{"compound": "Ta₃NbO₁₀", "space_group": "P1, #1", "system": "uniaxial strain ε = -1.5% along [100]", "method": "evGW0@r2SCAN", "calculated band gap [eV]": 4.61}
{"compound": "Nb₂Re₂S₇Te", "space_group": "Pm, #6", "method": "TASK", "calculated band gap [eV]": 0.58}
{"compound": "Na₂AuCoO₄", "space_group": "Pm, #6", "system": "at p = 6 GPa", "method": "DD-r2SCANH", "calculated band gap [eV]": 3.71}
{"compound": "KRuO₃", "space_group": "R3̄, #148", "system": "(0001) plane strained biaxially by +1.5%", "method": "r²SCAN", "calculated band gap [eV]": 0.00}
{"compound": "TaMnIrNi", "space_group": "Pmmm, #47", "system": "fixed VMnIrNi cell", "method": "r²SCAN", "calculated band gap [eV]": 0.00}
{"compound": "BaSiF", "space_group": "R3̄m, #166", "method": "HSE06", "calculated band gap [eV]": 0.38}
{"compound": "Bi4As2O3", "space_group": "P-3m1", "method": "HISS", "calculated band gap [eV]": 0.30}
{"compound": "Ir7Ni2", "space_group": "P-31m", "system": "on the lattice of Co7Ni2", "method": "LDA", "calculated band gap [eV]": 0.00}
{"compound": "Mg₂PtPd₃", "space_group": "Cmmm, #65", "system": "(001) plane strained biaxially by +0.75%", "method": "r2SCAN+SOC", "calculated band gap [eV]": 0.00}
{"compound": "YFe₂O₆", "space_group": "P3̄1m, #162", "method": "HSE06", "calculated band gap [eV]": 0.00}
{"compound": "Rh", "space_group": "Fm-3m", "system": "+2% uniaxial strain along [110], other dimensions held", "method": "LDA (VWN)", "calculated band gap [eV]": 0.00, "measured": "unstrained Rh (Fm-3m): band gap 0 eV (a metal, no gap)"}
{"compound": "RbCN", "space_group": "R3m, #160", "method": "HSE12", "calculated band gap [eV]": 7.14}
{"compound": "GaBP2", "space_group": "P3m1", "method": "HSE06", "calculated band gap [eV]": 0.94}
{"compound": "C2H14F4O5SZr", "space_group": "P-1", "method": "HSE06+D3(BJ)", "calculated band gap [eV]": 6.24}
{"compound": "C₁₀H₂Cl₂O₂S₂", "space_group": "P2₁/c, #14", "system": "at p = 8 GPa", "method": "N12-SX", "calculated band gap [eV]": 0.80}
{"compound": "Ti3Se5Te", "space_group": "R3", "method": "HSE06+D3(BJ)", "calculated band gap [eV]": 0.00}
{"compound": "Ti5Si", "space_group": "Cmmm", "method": "PBEsol+DMFT", "calculated band gap [eV]": 0.00}
{"compound": "GaSiO₃", "space_group": "P3̄1m, #162", "method": "HSE06", "calculated band gap [eV]": 5.41}
{"compound": "Y₂AuMg", "space_group": "Fm3̄m, #225", "system": "fixed Y₂AuZn cell", "method": "HSE06", "calculated band gap [eV]": 0.00}
{"compound": "InGa₆P₄As₃", "space_group": "R3m, #160", "method": "HSE06", "calculated band gap [eV]": 1.65}
{"compound": "C₄H₄N₈O₂", "space_group": "P2₁/c, #14", "system": "uniaxial [001] strain of +2.4%, laterally clamped", "method": "r2SCAN+D3(BJ)", "calculated band gap [eV]": 2.46}
{"compound": "CaBi₂TiO₆", "space_group": "R3, #146", "system": "at p = 16 GPa", "method": "TPSSh", "calculated band gap [eV]": 3.56}
{"compound": "SnGe4SiN8", "space_group": "I-4", "method": "RS-DDH", "calculated band gap [eV]": 3.28}
{"compound": "MnIr₄CuAl₂", "space_group": "P4/mmm, #123", "system": "fixed MnIr₄CuGa₂ cell", "method": "GAM", "calculated band gap [eV]": 0.00}
{"compound": "Sr3NbFe2Se9", "space_group": "P-3m1", "method": "HSE06", "calculated band gap [eV]": 0.00}
{"compound": "AlIn2Se3", "space_group": "P1", "system": "+3.6% uniaxial strain along [010]", "method": "GW (G0W0 from r2SCAN)", "calculated band gap [eV]": 1.80}
{"compound": "Cd5Li4", "space_group": "I4/mmm", "system": "on the lattice of Au5Li4", "method": "GAM", "calculated band gap [eV]": 0.00}
{"compound": "ScTlSe₂O₈", "space_group": "P3̄m1, #164", "method": "DD-RSH-CAM", "calculated band gap [eV]": 6.88}
{"compound": "ZnV2O6", "space_group": "C2", "system": "-1% uniaxial strain along [100]", "method": "DD-r2SCANH", "calculated band gap [eV]": 4.74, "measured": "ZnV2O6 (C2): optical gap 2.09 eV (from a Tauc plot for an indirect gap, at an unstated temperature, by diffuse reflectance, on a powder)"}
{"compound": "SiTe₃", "space_group": "P4/mmm, #123", "method": "HSE06", "calculated band gap [eV]": 0.00}
{"compound": "NiTa₂Cl₁₂", "space_group": "P1̄, #2", "system": "uniaxial strain ε = -2.4% along [100]", "method": "PBEsol+DMFT", "calculated band gap [eV]": 2.65}
{"compound": "Mg2Pb3Se3S2", "space_group": "Imm2", "system": "+1.5% uniaxial strain along [100], other dimensions held", "method": "r²SCAN", "calculated band gap [eV]": 1.10}